Computed values

1. Zr$_{2}$HgAl (space group Cmmm): DFT-PBEsol density of electronic states g(E) within roughly 0.2 eV on either side of the Fermi level 0.658 states/eV per atom, avg. Fermi velocity v$_{F}$ 4.039 10⁵ m/s, E − E(P4/mmm) 23.55 meV atom⁻¹
2. Ti3NbAl2N2 (space group P3m1): DFT (LDA) (remark: doubtful: it includes the strain energy of another functional's geometry) heat of formation -1.30 eV/atom
3. InGa$_{4}$Al$_{2}$P$_{7}$ (space group R3m): DFT-PBEsol heat of formation -0.41 eV/atom
4. ordered Si$_{0.5}$Ge$_{0.25}$Sn$_{0.25}$ (space group Pmm2), +3% biaxial strain parallel to (001): DFT-r2SCAN distance from Ge to its farthest first-shell neighbor 2.624 Å, perpendicular strain ε$_{⊥}$ along the (001) normal -2.368 %
5. L12 Pd$_{3}$Sn: LAK average volume per atom 17.2 Å³/atom; vs measured: volume = 15.71 Å³/atom (diffraction)
6. HfTa2C (space group Amm2): SevenNet-l3i5 (machine-learned potential) average volume per atom 16.2 Å³/atom
7. TiRhPtCu (space group Pmmm), at 1.5 GPa: DFT-HSE06 calculated band gap 0.00 eV
8. Ba$_{2}$CdSeO$_{6}$ (space group Fm$\bar{3}$m): DFT-r2SCAN density 6.808 g/cc, average nearest-neighbor distance ⟨d$_{NN}$⟩ 2.084 Å, lattice parameter a 8.185 Å, mean bond length between the Cd site and its 6 nearest neighbours 2.269 Å
9. SrGeSe$_{2}$ (space group Pmc2$_{1}$): DFT-PBEsol average volume per atom 25.2 Å³/atom
10. Pb$_{3}$Be$_{3}$S$_{2}$Se$_{4}$ (space group Cm): DFT-HSE06 calculated band gap 1.59 eV
11. As$_{2}$S$_{2}$Se (space group R3m), -1% biaxial strain parallel to (0001): HLE17 CBM effective mass 0.24 m_e
12. Mn3Fe2Pt (space group P3m1): DFT-r2SCAN (remark: not the ground state) net magnetic moment μ 2.95 μB per atom
13. ZnAlInS$_{2}$Te$_{2}$ (space group C2): GLLB-SC (remark: doubtful) CBM effective mass 0.27 m_e
14. Ag$_{2}$GeS$_{2}$Te (space group Imm2): PET-MAD-S 1.6 (machine-learned potential) polycrystalline shear modulus in the Voigt-Reuss-Hill approximation 10.72 GPa, E$_{Hill}$ 29.99 GPa, polycrystalline Poisson's ratio ν (Hill average) 0.399, aggregate compressional wave velocity V$_{P}$ 3.482 km/s, polycrystalline transverse sound velocity 1.430 km/s, elastic-constant Debye temperature T$_{D}$ 164.1 K
15. IrNiAg$_{3}$Pt$_{2}$ (space group Cm): DFT (LDA) density of electronic states g(E) within roughly 0.2 eV on either side of the Fermi level 1.221 states/eV per atom, DOS spin polarization near E$_{F}$ -31.17 %, largest local magnetic moment (spin contribution) 0.600 Bohr magnetons
16. Mn$_{2}$NiMg$_{3}$ (space group P4/mmm), constrained to the Mn$_{2}$NiAl$_{3}$ lattice: vdW-DF-cx density of electronic states g(E) within roughly 0.2 eV on either side of the Fermi level 0.583 states/eV per atom, DOS spin polarization near E$_{F}$ -37.94 %, largest local magnetic moment (spin contribution) 2.596 Bohr magnetons
17. Zr$_{2}$WAu (space group P4/mmm): SCAN (remark: doubtful: it includes the strain energy of another functional's geometry) heat of formation -0.39 eV/atom
18. zinc-blende mercuric selenide (space group F$\bar{4}$3m), sheared by +1.2% between the [110] and [001] axes: DFT (LDA) E$_{strain}$ 0.280 meV atom⁻¹, shear component of the stress tensor 0.269 GPa
19. IrAgZnGa (space group F$\bar{4}$3m): DFT-r2SCAN lowest Γ-point phonon frequency excluding acoustic modes (imaginary reported as negative) 103.5 cm-1
20. ordered LaAs$_{0.8}$Sb$_{0.2}$ (space group Immm): DFT-PBEsol density of electronic states g(E) within roughly 0.2 eV on either side of the Fermi level 0.140 states/eV per atom
21. infinite-layer YNiO$_{2}$: PBEsol+U+SOC density of electronic states g(E) within roughly 0.2 eV on either side of the Fermi level 0.319 states/eV per atom, magnitude of the largest atomic orbital magnetic moment 0.022 Bohr magnetons
22. ZrTe$_{2}$ (zirconium(IV) telluride) (space group Pa$\bar{3}$): r2SCAN+D3(BJ) density 6.372 g/cc, average nearest-neighbor distance ⟨d$_{NN}$⟩ 2.921 Å, lattice parameter a 7.121 Å, shortest Zr–X distance (X any atom) 2.921 Å; vs measured: ZrTe2 (P-3m1): density = 6.38 g/cm³
23. K$_{2}$WCl$_{4}$I$_{2}$ (space group I4/mmm): vdW-DF3-opt2 density of electronic states g(E) within roughly 0.2 eV on either side of the Fermi level 1.084 states/eV per atom
24. NbCu$_{2}$Al (space group P4/mmm): PET-OMat-S (machine-learned potential) polycrystalline shear modulus in the Voigt-Reuss-Hill approximation 64.26 GPa, E$_{Hill}$ 168.3 GPa, elastic modulus C$_{11}$ 194.5 GPa, elastic modulus C$_{12}$ 124.4 GPa, elastic modulus C$_{13}$ 125.6 GPa, elastic modulus C$_{33}$ 183.5 GPa